DFT results

formula; space group; case; functional; remark; result; experiment
rhombohedral LiVSe2 (11-20); No. 160; 6.7 Å thin film; PBEsol+DMFT; -; calculated E_gap 0.00 eV; -
rhombohedral CaZnAsH (11-20); No. 166; 6.1 Å thin film; PBEsol; -; EA 3.32 eV; -
tetragonal TiW2Mn (100); No. 129; 8.6 Å thin film; v2-sregTM; -; WF 4.77 eV; -
hexagonal HfTa2Nb3N6; No. 187; neutral Hf antisite on the Ta site, 48-site supercell; AM05; -; electronic DOS in a window of about ±0.4 eV centered on the Fermi energy 0.244 states/eV per atom; -
LiCo2O4; Fd-3m; -; r2SCAN; -; unit-cell parameter a 7.925 Å; -
orthorhombic CdZn3Se2Te2; No. 38; substitutional Al impurity at the Zn site (site 1 of 2), Al doping level: 8.33%; vdW-DF3-opt2; -; "calculated widest band gap in the vicinity of the Fermi level 0.379 eV; calculated ε(lowest unoccupied) − ε(highest occupied) 0.000 eV"; -
inverse Heusler Mn2CoSi; F-43m; -; LDA; -; net magnetic moment μ 0.73 μ_B/atom; -
hexagonal CeRhPb; No. 189; -; PBEsol; -; net magnetic moment μ 0.04 μ_B/atom; -
cubic Hf2Co6B (111); No. 225; 12.9 Å thin film; PET-OMat-S (machine-learned potential); -; surface energy σ 2.28 J/m^2; -
monoclinic Pt5PdCu6; No. 10; -; HSE06; -; calculated E_gap 0.00 eV; -
NiSe; P63/m; (0001) surface, 7.5 Å film; MACE-MPA-0 (machine-learned potential); -; surface energy σ 0.30 J/m^2; -
tetragonal BaAgSF (100); No. 129; 12.6 Å thin film; PET-OMat-S (machine-learned potential); -; surface energy σ 0.52 J/m^2; -
ScAgTe2; R3m; (11-20) surface, 8.4 Å film; r2SCAN; -; EA 4.21 eV; -
tetragonal Sr2ScAu4Ga3; No. 115; neutral Au antisite on the Ga site (5-fold site), 30-site supercell; LDA; -; electronic DOS in a window of about ±0.4 eV centered on the Fermi energy 0.545 states/eV per atom; -
trigonal Zr5Te6; No. 164; substitutional Ti impurity at the Zr site (site 4 of 4), 1 in every 15 substituted; rev-vdW-DF2; -; electronic DOS in a window of about ±0.4 eV centered on the Fermi energy 0.640 states/eV per atom; -
triclinic LiC2HO2 (110); No. 2; 8.9 Å thin film; vdW-DF-C09; -; calculated E_gap 2.61 eV; -
orthorhombic Ca2SnTe3; No. 71; -; HISS; -; "calculated smallest direct gap 1.763 eV; direction-averaged hole mass mh (harmonic mean) 0.288 m_0"; -
HfCoSi3; Cmmm; -; BEEF-vdW; doubtful: it includes the strain energy of another functional's geometry; ΔHf -0.54 eV/atom; -
tetragonal BaPtIn3 (100); No. 107; 9.5 Å thin film; r2SCAN; -; electronic DOS in a window of about ±0.2 eV centered on the Fermi energy 0.529 states/eV per atom; -
CV2; P-3m1; -; PBEsol; -; cell volume per atom 10.6 Å3/atom; CV2 (Pbcn): volume = 10.99 Å³/atom (diffraction)
rhombohedral CoCu; No. 166; -; r2SCAN; -; "electronic DOS in a window of about ±0.4 eV centered on the Fermi energy 0.568 states/eV per atom; near-EF spin polarization -52.50 %; maximum local spin moment 1.929 μB"; -
LaFBrI; R3m; S substituting for I, 1 in 7; optB88-vdW; doubtful: it includes the strain energy of another functional's geometry; ΔE_sub 2.42 eV; -
HfRhSi; -; (100) film, around 13 angstroms thick, outermost hafnium swapped out for zirconium; HISS; -; electronic DOS in a window of about ±0.2 eV centered on the Fermi energy 0.333 states/eV per atom; -
filled β-Mn-type Mo3Pt2N; -; -; HISS; -; calculated E_gap 0.00 eV; -
BiAs5Sb2Se4Te8; Pm; -; B1WC; doubtful: it includes the strain energy of another functional's geometry; energy relative to the composition-weighted average of Bi3SbSe2Te4 and As3SbSe2Te4 in their R3m forms 11.94 meV per atom; -
rhombohedral SnGeSi12; No. 160; neutral interstitial O, 56-site supercell; AM05; -; calculated ε(lowest unoccupied) − ε(highest occupied) 0.000 eV; -
Ba2NiF6; -; (0001) film, ca. 9 Å thick, in the ordered crystal's own setting, outermost Ba sites occupied by Pb; r2SCAN; -; net magnetic moment μ 0.22 μ_B/atom; -
tetragonal Ca2Pt2Pd2P3; No. 119; neutral Ca antisite on the Pt site, supercell size: 36 atoms, reference: pure elements; PBEsol; doubtful: it relaxed to a cell whose proportions differ from the given one's by over 8%; E_f 1.05 eV; -
tetragonal RbCuC2; No. 131; substitutional N impurity at the C site, 1 in every 16 substituted; r2SCAN; -; "unit-cell parameter a 4.871 Å; length of lattice vector c 8.306 Å; average nearest-neighbor distance at the doped site 1.192 Å; change in average atomic volume -1.201 %"; -
tetragonal AgCuIn2Te4; No. 121; substitutional Cd impurity at the Ag site, 1 in every 4 substituted; PET-OMAD-S (machine-learned potential); -; ΔE_sub -0.31 eV; -
ScPd2Ag; P4/mmm; neutral Sc vacancy, 32-atom cell, from the pure elements; SevenNet-0 (machine-learned potential); -; E_f 3.38 eV; -
tetragonal MnPt8; No. 139; -; PET-OMat-S (machine-learned potential); -; bulk modulus B 209 GPa; -